Simulation summary

r2SCAN run on Sc4SeS2 (space group R-3m) finished: lattice parameter a = 3.664 Å, c-axis length = 35.75 Å
r2SCAN run on orthorhombic WIrRh₂ (space group Amm2, no. 38) finished: lattice parameter a = 4.362 Å, length of lattice vector b = 5.485 Å, c-axis length = 9.479 Å
r2SCAN run on Sr2Ir2Sn (space group C2/c) finished: lattice parameter a = 10.23 Å, length of lattice vector b = 6.139 Å, c-axis length = 8.074 Å, density ρ = 9.092 g cm⁻³, average nearest-neighbour interatomic distance = 2.799 Å, lattice angle β of the conventional cell = 102.3 deg
r2SCAN run on Ti2SiSb3 (space group P-4m2), Cd substituting for Sb (9-fold site), 1 in 12 finished: lattice parameter a = 3.804 Å, c-axis length = 8.261 Å, mean dopant–neighbour distance over the 9 closest atoms = 3.104 Å, volumetric strain based on volume per atom = 0.423 %
r2SCAN run on monoclinic Ti₄Ni₄Ge₃Si₅ (space group Pm, no. 6) finished: lattice parameter a = 5.803 Å, length of lattice vector b = 2.997 Å, c-axis length = 13.18 Å
r2SCAN run on tetragonal LaZnNiGe₂ (space group I-4m2, no. 119), In_Zn center, on 1 of 5 sublattice sites finished: lattice parameter a = 4.204 Å, c-axis length = 10.49 Å, mean dopant–neighbour distance over the 4 closest atoms = 2.608 Å, volumetric strain based on volume per atom = 1.986 %
r2SCAN run on cubic CaCu₆O₈ (space group Fm-3m, no. 225) finished: lattice parameter a = 9.149 Å
r2SCAN run on hexagonal CaY₂Ag₆ (space group P6/mmm, no. 191) finished: lattice parameter a = 8.198 Å, c-axis length = 3.440 Å
r2SCAN run on monoclinic InAl₃AsSb₃ (space group Pm, no. 6), Si_Sb center (next to 2 Al and 2 In), on 1 of 12 sublattice sites finished: lattice parameter a = 7.450 Å, length of lattice vector b = 4.302 Å, c-axis length = 7.552 Å, mean dopant–neighbour distance over the 4 closest atoms = 2.502 Å, volumetric strain based on volume per atom = -1.647 %
r2SCAN run on tetragonal GeSi₆ (space group I4₁/amd, no. 141), Ga_Si center (site 1 of 3), x_Ga = 8.33% finished: lattice parameter a = 3.862 Å, c-axis length = 38.91 Å, mean dopant–neighbour distance over the 4 closest atoms = 2.442 Å, volumetric strain based on volume per atom = 1.172 %
r2SCAN run on Ga6N3P2As (space group C222), S substituting for P, 1 in 4 finished: lattice parameter a = 5.041 Å, length of lattice vector b = 14.87 Å, c-axis length = 5.035 Å, mean dopant–neighbour distance over the 4 closest atoms = 2.399 Å, volumetric strain based on volume per atom = 0.883 %
PBEsol run on orthorhombic YCoGe₂ (space group Cmcm, no. 63) finished: lattice parameter a = 4.092 Å, length of lattice vector b = 16.39 Å, c-axis length = 4.096 Å, density ρ = 7.089 g cm⁻³, average nearest-neighbour interatomic distance = 2.466 Å, minimum atomic pair distance r_min = 2.228 Å
PBEsol run on tetragonal Fe₅Co₃ (space group P4/mmm, no. 123), Ga_Co center (site 1 of 2), on 1 of 12 sublattice sites finished: lattice parameter a = 5.622 Å, c-axis length = 2.804 Å, mean dopant–neighbour distance over the 8 closest atoms = 2.474 Å, volumetric strain based on volume per atom = 0.531 %
r2SCAN run on tetragonal FeGe₂ (space group P4₂/mnm, no. 136) finished: lattice parameter a = 5.797 Å, c-axis length = 2.928 Å, density ρ = 6.788 g cm⁻³, average nearest-neighbour interatomic distance = 2.300 Å, mean interatomic distance between germanium and its 3 nearest neighbouring atoms = 2.313 Å [measured: FeGe2 (tetragonal, I4/mcm): density 7.7 g/cm³]
r2SCAN run on tetragonal BeZnSi₂P₄ (space group I-4, no. 82), In_Zn center, on 1 of 5 sublattice sites finished: lattice parameter a = 5.258 Å, c-axis length = 10.39 Å, mean dopant–neighbour distance over the 4 closest atoms = 2.491 Å, volumetric strain based on volume per atom = 1.138 %
r2SCAN run on cubic BaSrMgTaO₆ (space group F-43m, no. 216), Zr_Sr center, on 1 of 4 sublattice sites finished: lattice parameter a = 8.105 Å, volumetric strain based on volume per atom = -0.037 %
r2SCAN run on monoclinic Mn₄SnO₈ (space group C2/m, no. 12) (remark: not the ground state) finished: lattice parameter a = 10.13 Å, length of lattice vector b = 5.631 Å, c-axis length = 5.527 Å
r2SCAN run on orthorhombic Ca₂RuIrSn₄ (space group Amm2, no. 38), Fe_Ir center, on 1 of 4 sublattice sites finished: lattice parameter a = 7.571 Å, length of lattice vector b = 4.303 Å, c-axis length = 10.97 Å, mean dopant–neighbour distance over the 9 closest atoms = 2.902 Å, volumetric strain based on volume per atom = 0.115 %
PBEsol run on tetragonal MnHgC₄N₄Se₄ (space group I-4, no. 82) finished: lattice parameter a = 11.33 Å, c-axis length = 4.860 Å [measured: a = 11.454 Å (X-ray diffraction)]
r2SCAN run on Ag2HgSiSSe3 (space group Cm) finished: lattice parameter a = 8.229 Å, length of lattice vector b = 8.181 Å, c-axis length = 7.162 Å
r2SCAN+D3(BJ) run on Ta2Mo2S5Se3 (space group P3m1), Nb substituting for Ta (next to 3 S and 3 Se), 1 in 6 finished: lattice parameter a = 3.295 Å, c-axis length = 25.04 Å, mean dopant–neighbour distance over the 6 closest atoms = 2.516 Å, volumetric strain based on volume per atom = -0.017 %
r2SCAN run on Al5P4Sb (space group Cm), Zn substituting for Al (site 5 of 5), 1 in 25 finished: lattice parameter a = 13.19 Å, length of lattice vector b = 3.913 Å, c-axis length = 9.762 Å, mean dopant–neighbour distance over the 4 closest atoms = 2.479 Å, volumetric strain based on volume per atom = -0.367 %
r2SCAN run on orthorhombic Rb₂CdGe (space group Cmcm, no. 63), Sb_Ge center, on 1 of 8 sublattice sites finished: lattice parameter a = 11.04 Å, length of lattice vector b = 8.537 Å, c-axis length = 6.395 Å, mean dopant–neighbour distance over the 2 closest atoms = 2.814 Å, volumetric strain based on volume per atom = 0.879 %
r2SCAN run on trigonal CoSi₄ (space group P3₁21, no. 152) finished: lattice parameter a = 5.713 Å, c-axis length = 7.244 Å
r2SCAN run on trigonal W₅MoN₆ (space group P3m1, no. 156) finished: lattice parameter a = 2.906 Å, c-axis length = 19.17 Å
r2SCAN run on orthorhombic ZnSnPSb (space group I2₁2₁2₁, no. 24), Pb_Sn center, on 1 of 8 sublattice sites finished: lattice parameter a = 5.970 Å, length of lattice vector b = 5.999 Å, c-axis length = 12.06 Å, mean dopant–neighbour distance over the 4 closest atoms = 2.763 Å, volumetric strain based on volume per atom = 0.633 %
PBEsol run on monoclinic Mn₂Fe₃Pt₃Ni₈ (space group Pm, no. 6), Ag_Mn center (next to 1 Fe, 1 Mn, 8 Ni and 2 Pt), on 1 of 4 sublattice sites finished: lattice parameter a = 4.427 Å, length of lattice vector b = 5.155 Å, c-axis length = 8.553 Å, mean dopant–neighbour distance over the 12 closest atoms = 2.613 Å, volumetric strain based on volume per atom = 1.120 %
r2SCAN run on antifluorite Mg₂C, Cd_Mg center, on 1 of 32 sublattice sites finished: lattice parameter a = 5.434 Å, mean dopant–neighbour distance over the 4 closest atoms = 2.454 Å, volumetric strain based on volume per atom = 0.655 %
r2SCAN run on orthorhombic Cu₂AlTeSe₂ (space group Cmc2₁, no. 36) finished: lattice parameter a = 11.92 Å, length of lattice vector b = 6.903 Å, c-axis length = 6.697 Å, density ρ = 5.301 g cm⁻³, average nearest-neighbour interatomic distance = 2.417 Å, minimum atomic pair distance r_min = 2.380 Å
r2SCAN+rVV10 run on trigonal Sn₄Te₅ (space group P-3m1, no. 164), S_Te center (site 1 of 3), x_S = 20% finished: lattice parameter a = 4.271 Å, c-axis length = 17.15 Å, mean dopant–neighbour distance over the 6 closest atoms = 2.910 Å, volumetric strain based on volume per atom = -5.512 %
r2SCAN run on BaCaCuO3 (space group P-1), Pb substituting for Ba, 1 in 6 finished: lattice parameter a = 3.906 Å, length of lattice vector b = 6.735 Å, c-axis length = 7.172 Å, mean dopant–neighbour distance over the 7 closest atoms = 2.735 Å, volumetric strain based on volume per atom = -0.408 %
r2SCAN run on trigonal Ga₂Al₂P₃Sb (space group P3m1, no. 156) finished: lattice parameter a = 3.971 Å, c-axis length = 13.12 Å